Calculated properties

Calculations on the hexagonal BaBiLi (10$\bar{1}$0) surface [P$\bar{6}$2m] (slab thickness = 21.8 Å) with PBE yield a γ$_{surf}$ of 0.52 J m-2.

Calculations on the Li$_{Ta}$ (q = 0) defect (site 1 of 2) in rhombohedral KLiO$_{6}$Ta$_{2}$ [R3] (30-atom supercell, referenced to the pure elements) with PBE (remark: doubtful: it includes the strain energy of another functional's geometry) yield a defect formation energy of 11.70 eV.

Calculations on a sheet of rhombohedral gallium(II) sulfide (GaS) [R$\bar{3}$m] (2L) with LDA yield an electron affinity of 4.01 eV.

Calculations on the chalcopyrite silver gallium telluride (110) surface (slab thickness = 4.5 Å) with r2SCAN+D3(BJ) (remark: doubtful: it includes the strain energy of another functional's geometry) yield a γ$_{surf}$ of 0.37 J m-2.

Calculations on the CsGaS$_{2}$-mC16 (001) surface (slab thickness = 11.0 Å) with HSE06@PBE yield a calculated lowest direct bandgap of 3.823 eV.

Calculations on a neutral Ti interstitial in Ba3TaTi2O9 [P4/mmm] (30-atom cell, from the pure elements) with LDA (remark: doubtful: it includes the strain energy of another functional's geometry) yield a defect formation energy of 4.21 eV.

With AM05, we obtain for Co substituting for Fe in marcasite FeS2 [Pnnm] (1 in 8) a calculated occupied-unoccupied gap of 0.000 eV.

Calculations on the vacancy-ordered double perovskite cesium hexabromoplatinate (110) surface (slab thickness = 7.5 Å) with PBEsol yield a γ$_{surf}$ of 0.10 J m-2.

Calculations on the hexagonal FeLiN (11$\bar{2}$0) surface [P6$_{3}$mc] (slab thickness = 4.4 Å) with PBEsol (remark: doubtful) yield a γ$_{surf}$ of 1.91 J m-2.

With RPBE, we obtain for the beta-silicon nitride (0001) surface (slab thickness = 7.3 Å) an ionization energy of 5.64 eV.

With PET-OMAD-S (machine-learned potential), we obtain for monoclinic ordered AlP$_{0.5}$As$_{0.5}$ [Pm] a mean atomic volume of 21.6 Å3/atom.

With r²SCAN, we obtain for the In$_{i}$ (q = 0) defect in rhombohedral AlGa$_{2}$InS$_{6}$ [R3] (30-atom supercell, referenced to the pure elements) (remark: doubtful: it includes the strain energy of another functional's geometry) a defect formation energy of 2.88 eV.

Measurements on SnO2 (P42/mnm) find an ionisation energy of 8.6 eV. Calculations on the (0001) surface of SnO2 [P3221] (6.4 Å film) with PBE yield an ionization energy of 8.02 eV.

Calculations on the Hf$_{Ti}$ (q = 0) defect (site 1 of 2) in monoclinic HfO$_{8}$Ti$_{2}$Zr [P2] (calculated in a cell of 36 atoms) with PBE yield an average outward breathing displacement of the defect's nearest neighbours of 0.085 Å and a maximum atomic displacement in the host lattice of 0.108 Å.

With PBE, we obtain for orthorhombic InPdZnZr$_{2}$ [Cmmm] a mean atomic volume of 19.6 Å3/atom.

Calculations on the C$_{N}$ defect in cubic HfMg$_{4}$N$_{4}$ [P$\bar{4}$3m] (site fraction 1/16) with HSE06 yield a calculated largest E$_{g}$ near the Fermi energy of 1.681 eV, a calculated occupied-unoccupied gap of 0.691 eV, a net μ$_{spin}$ per cell of 1 μ_B and a maximum local spin moment of 0.343 μ_B.

Calculations on the orthorhombic CMo$_{2}$NTi$_{2}$ (100) surface [Imm2] (slab thickness = 4.2 Å) with PBEsol yield a calculated energy band gap of 0.00 eV.

Calculations on a sheet of monoclinic Bi$_{3}$SbSeTe$_{5}$ [Cm] (2L) with r2SCAN+rVV10 yield a mean nearest-neighbor separation of 2.981 Å, a distance between the outermost atomic planes of 17.96 Å and a mean layer spacing of 10.39 Å.

Calculations on the monoclinic MgMnS$_{2}$ (010) surface [Cm] (slab thickness = 7.3 Å) with SCAN (remark: not the ground state) yield an electron affinity of 4.02 eV.

When bulk GaP (F-43m) is measured, the smallest direct gap is 2.77 eV (E0 transition). With r2SCAN+rVV10, we obtain for the 3C-gallium phosphide (110) surface (slab thickness = 3.9 Å) a calculated lowest direct bandgap of 2.392 eV.

With PBEsol, we obtain for a sheet of Pd2PtSeS5 (remark: doubtful) an ionization energy of 6.27 eV.

With r²SCAN, we obtain for a sheet of WMoS2Se2 [Cm] (1 layer) an electron affinity of 4.04 eV.

With PBEsol, we obtain for rhombohedral GaLuO$_{3}$ [R3c] (remark: doubtful) a calculated energy band gap of 3.56 eV.

Calculations on the Mg$_{Ag}$ defect in cubic AgCl$_{6}$CsKSc [F$\bar{4}$3m] (site fraction 1/4) with r²SCAN yield a cell parameter a of 10.34 Å, an average distance from the impurity site to the 6 nearest atoms of 2.542 Å and a volume change per atom of -1.438 %.

Calculations on the orthorhombic GaPd$_{2}$ (001) surface [Pnma] (slab thickness = 7.8 Å) with r2SCAN+rVV10 (remark: doubtful: it includes the strain energy of another functional's geometry) yield a γ$_{surf}$ of 1.84 J m-2.

With r²SCAN, we obtain for the P$_{Se}$ defect in cubic Ag$_{3}$NbSe$_{4}$ [P$\bar{4}$3m] (site fraction 1/16) a calculated largest E$_{g}$ near the Fermi energy of 1.373 eV and a calculated occupied-unoccupied gap of 0.000 eV.

With PET-OMAD-S (machine-learned potential), we obtain for In6P4SbAs [C222] a bulk modulus B$_{0}$ of 57 GPa.

With LDA, we obtain for the P$_{Te}$ defect (next to 3 Ge and 3 Sb) in a sheet of GeSbTe$_{4}$Y (site fraction 1/16) (remark: doubtful) a work function φ of 6.16 eV.

With r²SCAN, we obtain for the trigonal CuNiSb$_{2}$ (10$\bar{1}$0) surface [P$\bar{3}$m1] (slab thickness = 14.0 Å) a mean nearest-neighbor separation of 2.541 Å, a film thickness measured between the outermost atomic centers of 12.56 Å and a closest atom–atom distance of 2.488 Å.

In experiments on AuGa (Pnma), a = 6.267, b = 3.421, c = 6.397 Å (diffraction, on the paper's own axes). Calculations on orthorhombic AuGa [Pnma] with PBE (remark: doubtful: the k-mesh, or the interpolation on it, may be too coarse) yield a cell parameter a of 6.181 Å, a length of lattice vector b of 3.715 Å and a cell length c of 6.455 Å.

With PBEsol, we obtain for a neutral Au vacancy in PtAuIn4 [R-3m] (24-atom cell) an average outward breathing displacement of the defect's nearest neighbours of -0.115 Å and a maximum atomic displacement in the host lattice of 0.158 Å.

Calculations on monoclinic C$_{4}$Ge$_{2}$Si$_{5}$Sn [Pm] with rSCAN (remark: doubtful: it includes the strain energy of another functional's geometry) yield a mixing enthalpy with respect to Pm Ge$_{3}$Si$_{5}$C$_{4}$ and Pm Sn$_{3}$Si$_{5}$C$_{4}$ of 11.85 meV/atom.